Simulation summary

RbMnSbCl6 in P312 by DFT-HSE06 → sizes of the largest moments within atomic spheres (Mn) 4.51 μB
orthorhombic CaRu2Sb3 in Cmcm by DFT-r2SCAN → unscreened plasma energy of free electrons 3.02 eV, least unscreened plasma energy over polarisations 1.91 eV, lowest plasmon 17.25 eV, sunlight absorbed by an opaque piece 53 %, daylight through a 10 nm film 26 %, width of hyperbolic range 0.00 eV
monoclinic KCuPaS4 in P2_1/m by DFT-r2SCAN → mean Bader basin volume (K) 21.2 Å³, mean Bader basin volume (Cu) 12.4 Å³, mean Bader basin volume (Pa) 18.3 Å³, mean Bader basin volume (S) 26.6 Å³
triclinic LiGeS2 in P-1 by DFT-r2SCAN → energy above hull 31 meV/atom, cohesive energy 3.66 eV/atom, density 2.82 g/cm³
Eu2(C2O4)(HPO3)2·4H2O in P-1 by DFT-r2SCAN → bulk over shear modulus 1.96, longitudinal sound speed 4.67 km/s, transverse sound speed 2.57 km/s, mean sound speed 2.87 km/s, Debye temperature 386 K, minimum lattice thermal conductivity 1.1 W/(m K)
orthorhombic NiZn2 in Cmcm by DFT-r2SCAN → width of hyperbolic range 0.00 eV, mean interband ε2 from 800 to 2500 nm 32
tetragonal BaAgInSn2 in I4mm by DFT-r2SCAN → reflectance (450 nm) 53 %, reflectance (550 nm) 54 %, reflectance (633 nm) 55 %, reflectance (650 nm) 56 %
Ca3Al2Sb4 in Pnnm by r²SCAN+rVV10 → volume 28.9 Å³ per atom
Pt3CuB in R-3m by DFT-r2SCAN → states at the Fermi level per eV per atom of its element (Pt 5d) 0.48, states at the Fermi level per eV per atom of its element (Cu 3d) 0.31, states at the Fermi level per eV per atom of its element (B 2p) 0.17
orthorhombic La2Ni4Ga5 in Fmmm by DFT-r2SCAN → elastic constant (C44) 70.2 GPa, elastic constant (C55) 61.3 GPa, elastic constant (C66) 49.2 GPa
monoclinic CoMnO4 in C2/m by r²SCAN+U+rVV10 → magnetisation 0.76 T
orthorhombic DyPt2Si in Pnma by DFT-r2SCAN → elastic constant (C11) 243 GPa, elastic constant (C12) 132 GPa, elastic constant (C13) 109 GPa, elastic constant (C22) 340 GPa, elastic constant (C23) 112 GPa, elastic constant (C33) 196 GPa
Sr4Fe4O11 in Cmmm by DFT-HSE06 → calculated band gap 1.64 eV
rhombohedral Zr2ZnN in R-3m by DFT-r2SCAN → resistivity times mean free path along worst axis 21.3 ×10⁻¹⁶ Ω m²
tetragonal Ca2Pd5Bi in I4mm by DFT-r2SCAN → electrons per atom (filled shells, Pd 4d) 9.6, band centre from the Fermi level (filled shells, Pd 4d) -2.70 eV, electrons per atom (filled shells, Bi 6s) 1.8, band centre from the Fermi level (filled shells, Bi 6s) -11.41 eV, electrons per atom (filled shells, Bi 6p) 3.5, band centre from the Fermi level (filled shells, Bi 6p) -3.67 eV
CoTa2O6 in P42/mnm by DFT-HSE06 → calculated least direct gap 3.97 eV, calculated band gap with spin-orbit coupling 3.93 eV; vs lab value: band gap 3.22 eV (trirutile, powder, UV-Vis diffuse reflectance)